First-principles data

Calculations on Ti₂InC MAX phase with DFT (LDA) yield a V/N of 14.3 Å³ per atom.
With DFT-HSE06, we obtain for BaLa2In2S7 in Pbam a V/N of 24.7 Å³ per atom.
In experiments on MnSi (P213), the volume is 11.82 Å³/atom (diffraction). With SCAN, we obtain for B20 manganese monosilicide in P2₁3, cubic a V/N of 11.7 Å³ per atom.
Calculations on intermetallic LaIr₃ in R3̄m, rhombohedral with HSE06+D3 yield a V/N of 17.6 Å³ per atom.
Experimentally, VPt2 (Immm) has a volume of 14.39 Å³/atom (diffraction). Calculations on MoPt2-type VPt₂ with HSE06+D3 yield a V/N of 13.9 Å³ per atom.
Experimentally, PbBi2S4 (Pnma) has a volume of 24.86 Å³/atom (diffraction). Calculations on PbBi2S4 in Pnma with DFT-r2SCAN (remark: it relaxed far from the starting structure) yield a V/N of 26.1 Å³ per atom.
As measured, Ca2N (R-3m) has a volume of 24.02 Å³/atom (298 K, diffraction). With DFT-PBE, we obtain for dicalcium nitride in R3̄m, rhombohedral a V/N of 24.1 Å³ per atom.
In experiments on ZnWO4 (P2/c), the volume is 11.07 Å³/atom (293 K, diffraction). With DFT-PBE, we obtain for ZnWO4 in P2/c a V/N of 11.4 Å³ per atom.
When Cr2O3 (R-3c) is measured, the volume is 9.64 Å³/atom (diffraction). Calculations on chromia in R3̄c, rhombohedral with HSEsol yield a V/N of 9.4 Å³ per atom.
As measured, NdPt2 (Fd-3m) has a volume of 18.98 Å³/atom (diffraction). With RPBE, we obtain for C15 NdPt₂ a V/N of 20.2 Å³ per atom.
With optB86b-vdW, we obtain for lithium azide in C2/m, monoclinic a V/N of 10.7 Å³ per atom.
Measurements on PtSi (Pnma) find a volume of 14.79 Å³/atom (diffraction). Calculations on orthorhombic platinum silicide with r2SCAN+rVV10 yield a V/N of 14.9 Å³ per atom.
In experiments on LaFeO3 (Pnma), the volume is 12.10 Å³/atom (50 K, diffraction). Calculations on orthorhombic lanthanum ferrite with HSEsol yield a V/N of 11.8 Å³ per atom.
As measured, HgCl2 (Pnma) has a volume of 27.37 Å³/atom (diffraction). With r2SCAN+D4, we obtain for HgCl2 in Pnma a V/N of 27.2 Å³ per atom.
In the lab, K2CuGa3Se6 (C2/c) shows a volume of 26.18 Å³/atom (293 K, diffraction). Calculations on the potassium copper gallium selenide K₂CuGa₃Se₆ in C2/c, monoclinic with revPBE yield a V/N of 28.6 Å³ per atom.
In the lab, BaF2 (Fm-3m) shows a volume of 19.86 Å³/atom (diffraction). Calculations on cubic barium fluoride with r2SCANh yield a V/N of 19.7 Å³ per atom.
Measurements on Cu6Sn5 (C2/c) find a volume of 17.78 Å³/atom (diffraction). With vdW-DF3-opt2, we obtain for Cu6Sn5 in C2/c a V/N of 18.0 Å³ per atom.
Experimentally, AlCl3 (C2/m) has a volume of 22.09 Å³/atom (diffraction). Calculations on aluminum chloride in C2/m, monoclinic with vdW-DF3-opt2 yield a V/N of 21.9 Å³ per atom.
Experiment gives CsB3O5 (P212121) a volume of 13.35 Å³/atom (diffraction). Calculations on cesium triborate in P2₁2₁2₁, orthorhombic with optB88-vdW yield a V/N of 13.4 Å³ per atom.
With vdW-DF-cx, we obtain for lithium lutetium fluoride in I4₁/a, tetragonal a V/N of 11.7 Å³ per atom.
Experimentally, CuFeSe2 (P-42c) has a volume of 21.12 Å³/atom (diffraction). With OFR2, we obtain for copper iron selenide in P4̄2m, tetragonal a V/N of 19.7 Å³ per atom.
In the lab, Sr5Nb4O15 (P-3c1) shows a volume of 13.30 Å³/atom (293 K, diffraction). With HSE06+D3, we obtain for Sr5Nb4O15 in P-3c1 a V/N of 12.9 Å³ per atom.
With r2SCANh, we obtain for intermetallic Y₅Pb₃ in P6₃/mcm, hexagonal a V/N of 29.3 Å³ per atom.
In experiments on Cs2CuCl4 (Pnma), the volume is 32.86 Å³/atom (diffraction). Calculations on cesium tetrachlorocuprate in Pnma, orthorhombic with rVV10 yield a V/N of 31.8 Å³ per atom.
Experiment gives Bi2ZnB2O7 (Pba2) a volume of 12.13 Å³/atom (293 K, diffraction). With r2SCAN+D3, we obtain for bismuth zinc oxyborate in Pba2, orthorhombic a V/N of 12.0 Å³ per atom.
In experiments on Na2Te (Fm-3m), the volume is 32.42 Å³/atom (diffraction). With AM05, we obtain for antifluorite sodium telluride a V/N of 32.6 Å³ per atom.
When BaMoO4 (I41/a) is measured, the volume is 16.67 Å³/atom (298 K, diffraction). Calculations on scheelite-type BaMoO4 in I41/a with DFT-r2SCAN yield a V/N of 16.8 Å³ per atom.
Calculations on hexagonal erbium disilicide with BEEF-vdW yield a V/N of 18.5 Å³ per atom.
Measurements on CoTiO3 (R-3) find a volume of 10.27 Å³/atom (diffraction). Calculations on cobalt titanate in R3̄, rhombohedral with MS2 yield a V/N of 10.2 Å³ per atom.
With MS2, we obtain for intermetallic YNiAl₂ in Cmcm, orthorhombic a V/N of 17.5 Å³ per atom.
Experiment gives BaZn2As2 (Pnma) a volume of 23.19 Å³/atom (diffraction). Calculations on alpha-BaZn2As2 in Pnma with revPBE+D3 yield a V/N of 22.3 Å³ per atom.
In the lab, HgSe (F-43m) shows a volume of 27.98 Å³/atom (diffraction). With DFT-r2SCAN, we obtain for zinc blende mercury selenide in F4̄3m, cubic a V/N of 29.6 Å³ per atom.